Calculated properties

1. InGaN2 (space group P-4m2): PBE0 calculated electronic band gap 1.8 eV; vs observed: In0.5Ga0.5N (alloy, wurtzite, P63mc): band gap 1.75 eV (film, 295 K, optical absorption)
2. CaF2-type CoSi₂: DFT-PBE average volume per atom 13 A^3/atom; vs observed: volume 12.87 Å³/atom (diffraction)
3. BiSbSe3 (space group R3m), at 8 GPa: PET-OMAD-S (machine-learned potential) average volume per atom 23 A^3/atom
4. ordered AlAs₀.₅Sb₀.₅ (space group R3m, No. 160): DFT (LDA) average volume per atom 26 A^3/atom